Computed values

With PBE+D3(BJ), we obtain for antifluorite Mg2Sn (Fm-3m) (at 6 GPa) a V/N of 23 A^3/atom. As measured, Mg2Sn (Fm-3m) at ambient pressure has a volume of 25.80 Å³/atom (diffraction).
With PBE, we obtain for Ti2W2AlC3 (P3m1) (+1.5% biaxial strain in the (0001) plane) a V/N of 12 A^3/atom.
With revPBE, we obtain for ScGaAlN3 (I4mm, no. 107) ((001) biaxial strain, ε = -3%) a V/N of 10 A^3/atom.
Calculations on Eu2Ni12SiP6 (P-6, no. 174) with PBE+U yield a V/N of 13 A^3/atom.
With LDA, we obtain for Ge2Ga2Te5 (P-3m1, no. 164) a V/N of 25 A^3/atom.
With PET-OMat-S+D3(BJ) (machine-learned potential), we obtain for SiSSe (P3m1, no. 156) a V/N of 20 A^3/atom.
With optB88-vdW, we obtain for WAg (Cmmm) a V/N of 17 A^3/atom.
Calculations on TiPt3Si4 (Pm, no. 6) (1.5 GPa) with PET-OMAD-S (machine-learned potential) yield a V/N of 15 A^3/atom.
With PBEsol, we obtain for SrCaFeTaO6 (F-43m, no. 216) a V/N of 12 A^3/atom.
Calculations on orthorhombic NiGe (Pnma, no. 62) with PBEsol yield a V/N of 13 A^3/atom. As measured, it has a volume of 13.40 Å³/atom (diffraction).
With PBE, we obtain for Na2TaNbO6 (R3) (+0.75% biaxial strain in the (0001) plane) a V/N of 13 A^3/atom.
Calculations on SnSi3C2Ge2 (Amm2, no. 38) (3 GPa) with PBEsol yield a V/N of 16 A^3/atom.
Calculations on ordered Zr0.5Ti0.5O2 (C2/m, no. 12) ((001) biaxial strain, ε = -1.5%) with PET-MAD-S 1.6+D3(BJ) (machine-learned potential) yield a V/N of 13 A^3/atom.
Calculations on SnGe2Te3 (P4/mmm, no. 123) (2 GPa) with PET-OMat-S (machine-learned potential) yield a V/N of 28 A^3/atom.
Calculations on AuCu3Sn4 (C2) (+0.5% biaxial strain in the (001) plane) with r2SCAN yield a V/N of 20 A^3/atom.
Calculations on NaMoC3 (Pm-3m, no. 221) with PET-MAD-S 1.6 (machine-learned potential) yield a V/N of 13 A^3/atom.
Calculations on bcc Ta with SCAN yield a V/N of 18 A^3/atom. Experimentally, Ta (Im-3m) has a volume of 18.01 Å³/atom (diffraction).
Calculations on SrTi2ZrO6 (P4/mmm, no. 123) (8 GPa) with PBEsol yield a V/N of 11 A^3/atom.
Calculations on Ca3GeS (Imma, no. 74) with r²SCAN+rVV10 yield a V/N of 28 A^3/atom.
With PBEsol, we obtain for Zn2Hg4S3Te3 (P3m1, no. 156) a V/N of 28 A^3/atom.
With PBE+D3(BJ), we obtain for Ge3Si3N8 (R-3m) (+0.5% biaxial strain in the (0001) plane) a V/N of 9 A^3/atom.
With PBE, we obtain for Ti3W2Al11 (P4mm, no. 99) a V/N of 16 A^3/atom.
With RPBE, we obtain for NiAl2 (Immm, no. 71) ((001) biaxial strain, ε = -2.4%) a V/N of 14 A^3/atom.
With PBE, we obtain for ZnSiCl6 (R-3, no. 148) a V/N of 22 A^3/atom.